| Crystal | Symmetry | Method | Remark | E_form [eV per atom] | experimental value |
|---|---|---|---|---|---|
| In3Al2SbS6 | C2/m, No. 12 | GGA-PBEsol | - | -0.60 | - |
| Ca2AgAuP2 | C2/m, No. 12 | optB88-vdW | doubtful: it includes the strain energy of another functional's geometry | -0.88 | - |
| Hf4GeC3 | Pm-3m, No. 221 | GGA-PBEsol | - | -0.54 | - |
| TaMoC2 | R3m, No. 160 | RPA@r2SCAN | doubtful: it includes the strain energy of another functional's geometry | -0.33 | - |
| YZnSbS | R-3m | PET-OMAD-S+D3(BJ) (machine-learned potential) | - | -1.11 | - |
| LuNbSe4 | C2/c | GGA-PBEsol | - | -1.04 | - |
| CuHgInTe3 | Cm, No. 8 | vdW-DF-cx | - | -0.14 | - |
| Nb6RuSn | Pm-3, No. 200 | r²SCAN | - | -0.21 | - |
| BaTiNb2O8 | P-3m1, No. 164 | HSE06 | - | -2.94 | - |
| NiGeSb | R-3m | GGA-PBEsol | - | -0.16 | - |
| BeZnSnPbAs4 | I-4 | HSE06 | - | -0.18 | - |
| LiMnBr4 | I-4 | PET-OMat-S (machine-learned potential) | - | -1.08 | - |
| MnZnSn2O6 | R3 | HSE06 | - | -1.67 | - |
| Zr4CuZn | P4/mmm, No. 123 | HSE06 | - | -0.16 | - |
| La4SeS3At4 | Cm | rVV10 | - | -1.95 | - |
| Mo2RhC | P63/mmc, No. 194 | HSE06 | doubtful: it includes the strain energy of another functional's geometry | -0.06 | - |
| alpha-Ga2O3 | R-3c, No. 167 | BLYP | doubtful: it includes the strain energy of another functional's geometry | -1.69 | Ga2O3 (C2/m): formation enthalpy = -1089 kJ/mol (298 K, Kubaschewski thermochemical tables) |
| Sn2TaNbO7 | Cm, No. 8 | r²SCAN | - | -2.32 | - |
| In4Al3N2Sb5 | R3m | MACE-MPA-0 (machine-learned potential) | - | 0.10 | - |
| PtInF6 | C2/m, No. 12 | r2SCAN+rVV10 | - | -1.94 | - |
| RbGaTe2 | I4/mcm, No. 140 | r²SCAN | - | -0.85 | - |
| ZrMo2Te6 | P-31m | r2SCAN+rVV10 | - | -0.39 | - |
| Hf3Ru6In2Ga | Immm, No. 71 | r2SCAN+SOC | - | -0.54 | - |
| InGa2AlAs4 | R3m, No. 160 | vdW-DF3-opt1 | - | -0.34 | - |
| Hg4BrCl5I2 | Fmm2, No. 42 | r2SCAN+D4 | doubtful: it includes the strain energy of another functional's geometry | -0.68 | - |
| MgFe2O3 | Immm | r2SCAN+rVV10 | doubtful: the run may have ended in a false, metastable or unconverged electronic or spin state | -1.84 | - |
| CsSnO6I | P312, No. 149 | PBEsol+D3 | - | -1.15 | - |
| Sb3Se2 | R-3m | GGA-PBEsol | - | -0.12 | - |
| LaY3P4 | Pm-3m, No. 221 | vdW-DF-C09 | doubtful: it includes the strain energy of another functional's geometry | -1.66 | - |
| Sn3S2I2 | C2/m, No. 12 | SCAN+rVV10 | - | -0.55 | - |
| Zr2TiSi6 | C222, No. 21 | r²SCAN | - | -0.47 | - |
| Nb2PtSi2 | Immm, No. 71 | MACE-MPA-0 (machine-learned potential) | - | -0.70 | - |